Simulation summary

We ran MACE-MPA-0 (machine-learned potential) on ZrNi6Si6 (zirconium nickel silicide) in P6/mmm and found that its formation energy is -0.58 eV/atom.
When CsMgMnF6 (cesium magnesium manganese fluoride) in Imma is calculated with PBE+U, the formation energy is -3.27 eV/atom.
When SiO2 in P6222 is calculated with DFT (PBE), the formation energy is -2.80 eV/atom. Experimentally, SiO2 (α quartz, P3121) has a formation enthalpy of -911 kJ/mol (298.15 K).
We ran DFT (PBE) on ordered Mg0.5Zn0.5O in Pmn2_1 and found that its formation energy is -2.02 eV/atom.
We ran DFT (PBEsol) on the Ti-Cu compound TiCu in P-6m2 and found that its formation energy is 0.10 eV/atom. Measurements on TiCu (P4/nmm) find a formation enthalpy of -19.2 kJ/mol (powder, high-temperature calorimetry).
We ran DFT (PBE) on the Cu-Zr compound CuZr in R-3m (remark: doubtful: it includes the strain energy of another functional's geometry) and found that its formation energy is 0.16 eV/atom.
When Ca2GeO4 in Pbam is calculated with SCAN (remark: doubtful: it includes the strain energy of another functional's geometry), the formation energy is -2.74 eV/atom.
When In4GaN2As3 in R3m is calculated with DFT (PBE), the formation energy is 0.07 eV/atom.
We ran MACE-MPA-0 (machine-learned potential) on ordered Sn0.75Ge0.25Se in I4/mmm and found that its formation energy is -0.36 eV/atom.
We ran revTPSS on RhNi3CuAl5 in P4mm (remark: doubtful: it includes the strain energy of another functional's geometry) and found that its formation energy is -0.65 eV/atom.
When Ta2CrC2 (tantalum chromium carbide) in R-3m is calculated with DFT-LDA (remark: doubtful: it includes the strain energy of another functional's geometry), the formation energy is -0.34 eV/atom.
We ran MACE-MPA-0 (machine-learned potential) on As4SeS in P-3m1 (remark: doubtful: it includes the strain energy of another functional's geometry) and found that its formation energy is 0.00 eV/atom.
When MnFeB8 (manganese iron boride) in P2/m is calculated with MACE-MPA-0 (machine-learned potential), the formation energy is -0.27 eV/atom.
When PbAl2SnO6 in P4/mmm is calculated with DFT (PBEsol), the formation energy is -1.90 eV/atom.
When a sheet of SnSeTe is calculated with DFT (PBE), the formation energy is 0.02 eV/atom.
When LaScBi2O6 (lanthanum scandium bismuth oxide) in R3 is calculated with r2SCAN+rVV10 (remark: doubtful: it includes the strain energy of another functional's geometry), the formation energy is -2.56 eV/atom.
When Ba2TiMoO6 (barium titanium molybdenum oxide) in Fm-3m is calculated with r2SCAN meta-GGA (remark: doubtful: it includes the strain energy of another functional's geometry), the formation energy is -3.01 eV/atom.
We ran rev-vdW-DF2 on PbCdS2 (lead cadmium sulfide) in Cm and found that its formation energy is -0.50 eV/atom.
When Cd3F2Br4 in I4/mmm is calculated with r2SCAN meta-GGA (remark: doubtful: it includes the strain energy of another functional's geometry), the formation energy is -1.44 eV/atom.
We ran PBE+U on Ca2Cu2CrO5 (calcium copper chromium oxide) in Cmmm and found that its formation energy is -2.06 eV/atom.
We ran DFT (PBE) on Mg2Hg2SeTe3 in Fmm2 and found that its formation energy is -0.60 eV/atom.
We ran SevenNet-0 (machine-learned potential) on ZrSn2HfO8 (zirconium tin hafnium oxide) in I-4 and found that its formation energy is -2.51 eV/atom.
When PbGe5 (lead germanide) in P2_1 is calculated with DFT-LDA, the formation energy is 0.19 eV/atom.
When MgFe6P4 in P-6m2 is calculated with DFT (PBE), the formation energy is -0.55 eV/atom.
We ran DFT (PBEsol) on Mo3IrPt2Si3 (molybdenum iridium platinum silicide) in P3m1 (remark: doubtful: it includes the strain energy of another functional's geometry) and found that its formation energy is -0.16 eV/atom.
We ran DFT-LDA on MnPtS2 (manganese platinum sulfide) in P-3m1 (remark: not the ground state) and found that its formation energy is -0.29 eV/atom.
We ran PET-OMat-S (machine-learned potential) on the Ir-Pt-Cu compound IrPtCu in P3m1 and found that its formation energy is 0.03 eV/atom.
We ran PET-MAD-S 1.6 (machine-learned potential) on In2AlP2Sb in P3m1 and found that its formation energy is -0.34 eV/atom.
When CaMnCoP2 (calcium manganese cobalt phosphide) in I-4m2 is calculated with AM05 (remark: doubtful: it includes the strain energy of another functional's geometry), the formation energy is -0.93 eV/atom.
We ran DFT-LDA on WTaS4 (tungsten tantalum sulfide) in P2/m (remark: doubtful: it includes the strain energy of another functional's geometry) and found that its formation energy is -0.97 eV/atom.
We ran r2SCAN+rVV10 on Ge2ZrTiO6 in I4mm and found that its formation energy is -2.39 eV/atom.
We ran PET-OMat-S (machine-learned potential) on InAlNSb in R3m and found that its formation energy is -0.02 eV/atom.